Simulation summary

When Mg2TiGeN4 in Pmn2_1, no. 31 is calculated with PET-OMat-S+D3(BJ) (machine-learned potential), the V/N is 12.1 Å^3/atom.
We ran WC on Rb2ZnGeSe4 in I-42m, no. 121 and found that its calculated largest gap near EF is 1.780 eV and its calculated E_LUMO − E_HOMO is 1.780 eV.
When a sodium-for-iridium substitution in CuAu-type NbIr (1 in every 16 substituted) is calculated with SOGGA, the electronic density of states near the Fermi level (within about 0.4 eV) is 0.763 states/eV per atom.
We ran r2SCAN on a lanthanum-for-strontium substitution (site 1 of 2) in Ba7Sr4Ca in P-3m1, no. 164 (1 in every 16 substituted) (remark: doubtful: the cells may be in different spin or electronic states, so their differences needn't come from the stated change) and found that its substitution energy E_sub is -0.58 eV.
When the (110) surface of La4CuZn in P4/mmm (5.2 Å film) is calculated with HSE12, the WF is 2.78 eV.
We ran r2SCAN+D3(BJ)+SOC on a (010)-oriented surface of KNaPdS2 in Cmc2_1, no. 36 (5.5 Å thick layer) (remark: doubtful: it includes the strain energy of another functional's geometry) and found that its γ_surf is 0.59 J/m^2.
When a tungsten-for-molybdenum substitution in double perovskite Ba2CoMoO6 (1 in every 4 substituted) is calculated with r2SCAN (remark: doubtful: the cells may differ in a second way, such as a distortion that only some of them made, so their differences needn't come from the stated change), the electronic density of states near the Fermi level (within about 0.4 eV) is 0.225 states/eV per atom and the spin polarization near the Fermi level is -98.55 %.
Experiment gives Co2FeSi (L2_1 Heusler, Fm-3m) a saturation moment per atom of 1.492 μB (5 K, SQUID magnetometry). When Co2FeSi in Pm-3m, no. 221 is calculated with MS-PBEl, the magnetization M is 1.41 μB per atom.
When neutral antisite titanium on the zinc sublattice in Zr4TiZn in Cmmm, no. 65 (36-atom supercell, referenced to the pure elements) is calculated with HSE06 (remark: doubtful: it includes the strain energy of another functional's geometry), the ΔEf is 0.46 eV.
When CSiO4 in P21 is calculated with HSE06, the calculated largest gap near EF is 8.517 eV and the calculated E_LUMO − E_HOMO is 8.517 eV.
We ran r2SCAN+rVV10 on a manganese-for-magnesium substitution in spinel magnesium orthosilicate (1 in every 16 substituted) and found that its substitution energy E_sub is 2.50 eV.
When a gallium-for-platinum substitution (site 1 of 3) in TaPt3Se6Te2 in P3m1, no. 156 (1 in every 9 substituted) is calculated with LDA, the electronic density of states near the Fermi level (within about 0.4 eV) is 0.389 states/eV per atom.